Computed values

With PBEsol, we obtain for rhombohedral AlAu2Sr (space group R-3m) a ΔE_f of -0.63 eV per atom.
With r²SCAN, we obtain for hexagonal ordered LiSrP0.5As0.5 (space group P-6m2) (on the lattice of Li2Ba2PAs) an average nearest-neighbor distance of 2.895 Å and a mean distance between the strontium site and the 12 closest atoms of 3.432 Å.
Calculations on hexagonal CuHfGe (space group P63mc) (on the lattice of HfCuSn) with r²SCAN yield a lowest optical-branch frequency at the BZ center (negative for an imaginary mode) of 79.43 cm^-1.
Calculations on SrSn2As2 (space group R-3m) with optB88-vdW yield a mean atomic volume of 29.8 Å3/atom. In experiments on SrSn2As2 (R-3m), the volume is 27.27 Å³/atom (diffraction).
With HISS, we obtain for tetragonal MgCu2I4 (space group I-42m) a harmonic average of the effective mass of holes over crystal directions of 0.647 m₀.
With r²SCAN, we obtain for zinc-blende BeS (space group F-43m) (+2% biaxial strain in the (110) plane, other dimensions held) (remark: without LO-TO splitting) a top zone-centre optical mode of 542 cm^-1.
Calculations on orthorhombic ordered AlP0.75Sb0.25 (space group Amm2) (-3.6% uniaxial strain along [100]) with PBEsol yield a lowest optical-branch frequency at the BZ center (negative for an imaginary mode) of 49.26 cm^-1, a directionally averaged lattice thermal conductivity κ_L at room temperature of 26.45 W/m-K and a mean κ_lat of the monoisotopic crystal at room temperature of 26.72 W/m-K.
Calculations on tetragonal ordered Mg0.25Cd0.25Hg0.5Se (space group I-42m) with PET-OMAD-S (machine-learned potential) yield a C44 of 21.18 GPa, a Voigt-Reuss-Hill Poisson ratio ν_VRH of 0.368, a longitudinal sound velocity v_l (polycrystalline) of 3.287 km/s, a polycrystalline shear wave velocity of 1.503 km/s and a Θ_D (elastic) of 166.2 K.
With r²SCAN, we obtain for monoclinic In3BN2P2 (space group Pm) a mean atomic volume of 16.8 Å3/atom.
Calculations on rhombohedral Sn5ZrN8 (space group R-3m) with r²SCAN yield a m_e* of 0.14 m₀.
Calculations on rhombohedral CS14 (space group R-3m) (at 6 GPa) with vdW-DF-cx yield a mean atomic volume of 19.4 Å3/atom. In experiments on CS14 (R-3m) at ambient pressure, the volume is 25.30 Å³/atom (diffraction).
Calculations on orthorhombic ScSbGa2O6 (space group Pcc2) with MACE-MPA-0+D3(BJ) (machine-learned potential) yield a bulk elastic modulus of 97 GPa.